Calculated properties

monoclinic TiPb₃O₅ [P2₁/m] by r²SCAN+rVV10, harmonic => lowest zone-centre optical mode frequency calculated with r2SCAN (negative if imaginary) 39 cm^-1, highest Γ-point phonon frequency without LO-TO splitting (r2SCAN) 759 cm^-1, softest cell-doubling zone-boundary phonon in r2SCAN (imaginary frequencies given as negative) 21 cm^-1, max. imag. phonon freq. (r2SCAN, listed as negative, 0 if none) 0 cm^-1, highest frequency in the r²SCAN phonon dispersion 845 cm^-1, mean phonon wavenumber at the r²SCAN level 274 cm^-1
Y5ZrN6 [C2/m] by DFT-r2SCAN => specific surface energy of the easiest face in its most favourable termination 1.21 J/m2, work function ϕ of the energetically favoured termination of the easiest-to-form crystal face 1.88 eV
triclinic Cr₇YCa₈F₄₀ [P1̄] by r²SCAN+U (remark: the magnetic order is undecided) => maximum local moment m_max 2.39 μB, μ_0M 0.04 T, energy gain of the FM state over the most stable alternative spin configuration -1 meV per magnetic atom
CdZn4Se4S [Imm2] by DFT-HSE06 => calculated band-gap energy 2.24 eV
hcp Y [P6₃/mmc], (0001) surface plane by DFT-r2SCAN (remark: on (0001), at a higher saddle than the lowest, with the bond at 1.50 Å) => transition-state energy E_TS for dissociative adsorption of N₂ (r²SCAN) -2.338 eV
orthorhombic Ta₂Sr₂O₇ [Cmc2₁] by r²SCAN+rVV10 => atomic volume 13.8 Å3/atom [observed: volume = 13.84 Å³/atom (diffraction)]
cubic Nb₃Sb₂Te₅ [I4̄3m], (100) surface plane by r²SCAN+rVV10 => vacuum work function 4.82 eV
tetragonal In₂Pd₈S [P4/mmm] by DFT-r2SCAN => magnetic moment per atom 0.00 μ_B/atom
cubic Sn₂K₂O₃ [I2₁3] by r²SCAN+rVV10 => calculated density 4.26 g/cm³, E_hull (compound itself excluded from the hull) -50 meV atom⁻¹, cohesive energy 4.11 eV atom⁻¹ [observed: Sn2K2O3 (rhombohedral, R-3m): density = 3.98 g/cm³]
zinc-blende GeSi by QSGW with the vertex => fundamental gap from vertex-corrected quasiparticle self-consistent GW 1.27 eV, minimum direct band gap from QSGW with vertex corrections 2.53 eV [observed: Si0.5Ge0.5 (alloy, amorphous): optical gap = 1.43 eV (film, hydrogenated a-Si,Ge:H, about 50 at.% Ge, magnetron sputtered, Tauc plot)]
hexagonal GaRh₆LaGe₃ [P6̄m2] by DFT-r2SCAN => B_0 186 GPa
tetragonal SnHf₃ [I4/mmm], N interstitial (Nᵢ) by DFT-r2SCAN => single-atom nitrogen binding energy in the host 3.04 eV, effective volume of one added nitrogen atom 5.0 Å3, net cell magnetic moment change ΔM for one added N atom 0.00 μB
triclinic Ag₈Hf₄TaO₃₂P₇ [P1] by r²SCANh => formation energy from the elements -2.31 eV atom⁻¹
tetragonal ZnRe₄Ti₅ [P4/mmm] by DFT-r2SCAN => calculated density 11.53 g/cm³, E_hull (compound itself excluded from the hull) 30 meV atom⁻¹, cohesive energy 5.93 eV atom⁻¹, N(E_F) 0.74 per eV per atom
YAgPb [P-62m] by DFT-r2SCAN => modulus of elasticity in shear 36 GPa, elastic modulus 92 GPa
monoclinic V₁₂CuAg₁₁F₇₂ [C2/m] by DFT-r2SCAN => formation energy from the elements -2.55 eV atom⁻¹
rhombohedral InZnAsTe [R3m], (112̄0) surface plane by the study of adsorption in HSE06+D4 (starting from r²SCAN+rVV10's structures) => ΔE_ads of O (HSE06-D4) 1.38 eV, ΔE_ads of S (HSE06-D4) 0.06 eV, ΔE_O* − ΔE_S* at the HSE06-D4 level 1.314 eV
ilmenite-type CuVO3 [R-3] by an optimally tuned hybrid with spin-orbit coupling => calculated band-gap energy 1.18 eV
monoclinic Ir₂MgTb₂ [C2/c], neutral Tb monovacancy (V_Tb), Tb-rich by DFT-r2SCAN => formation enthalpy 3.75 eV
cubic SnSr₆O₈ [Fm3̄m] by the study of doping limits (r²SCAN, against HSE06's band edges) => E_C − E_F at the n-type doping limit -0.01 eV, p-type Fermi-level pinning energy above the valence-band maximum 1.50 eV, minimum of the electron and hole doping limits -0.01 eV
monoclinic RhSe₂Cl₇ [P2₁/c] by DFT-HSE06 => calculated band-gap energy 3.24 eV
V6CrGa [Pm-3] by DFT-r2SCAN => formation energy from the elements -0.11 eV atom⁻¹
orthorhombic V₃La₅O₇S₆ [Pmmn] by r²SCAN+rVV10 => formation energy from the elements -2.85 eV atom⁻¹
monoclinic InScS₃ [C2/m], (112̄) surface plane by DFT-r2SCAN => γ_surf 0.51 J/m2